Calculated properties

Formula  Symmetry  Functional  Calculated band gap [eV]  measured
hexagonal CsKSc2I6  P-6, no. 174  HSE06  0.00  -
Li4SrAs2  R-3m  DD-r²SCANH with spin-orbit coupling  1.80  -
HgCdTe2  R3m  HSE06  0.59  -
Na3YCl6  R-3  HSE06  6.80  -
orthorhombic MnFe2O2F4  Pbcn, no. 60  r²SCAN+U+rVV10  2.72  -
trigonal CrTiS2  P-3m1, no. 164  PBE  0.00  -
KReO4  I-42m  r2SCAN  4.62  -
anhydrite (CaSO4)  Cmcm, no. 63  HSE06  8.04  -
trigonal La2BeSi3O10  P32, no. 145  DD-r²SCANH with spin-orbit coupling  8.71  -
Ta3OsIrB2  Amm2  PBE  0.00  -
orthorhombic Mg4FeH6  Cmmm, no. 65  r2SCAN  1.12  -
Na2SrCdAs2  Pmc21  HSE06  0.67  -
PtTeCl  P21/c  r²SCAN+D4  0.32  -
RbAlTiO4  Imm2  HSE06  5.42  -
monoclinic LuCu3BeS4  Cc, no. 9  HSE06  2.59  -
monoclinic WTe2Cl4  Cm, no. 8  HSE06  1.03  -
rhombohedral LiBaP7  R3m, no. 160  HSE06  2.10  -
Ba2La2ZnW2O12  R-3  r2SCAN  3.65  band gap = 3.75 eV (powder, diffuse reflectance)
trigonal LaAgZnAs2  P3m1, no. 156  HSE06  0.76  -
orthorhombic BaSi  Cmcm, no. 63  r²SCAN+rVV10  0.00  -
cubic Bi2CdS4  Fd-3m, no. 227  DD-r²SCANH with spin-orbit coupling  1.58  -
rhombohedral K5AgP2  R-3m, no. 166  HSE06  1.72  -
monoclinic CoFeO2  P21/m, no. 11  r2SCAN  0.56  -
orthorhombic Li6Mn2O5  Immm, no. 71  r2SCAN  2.58  -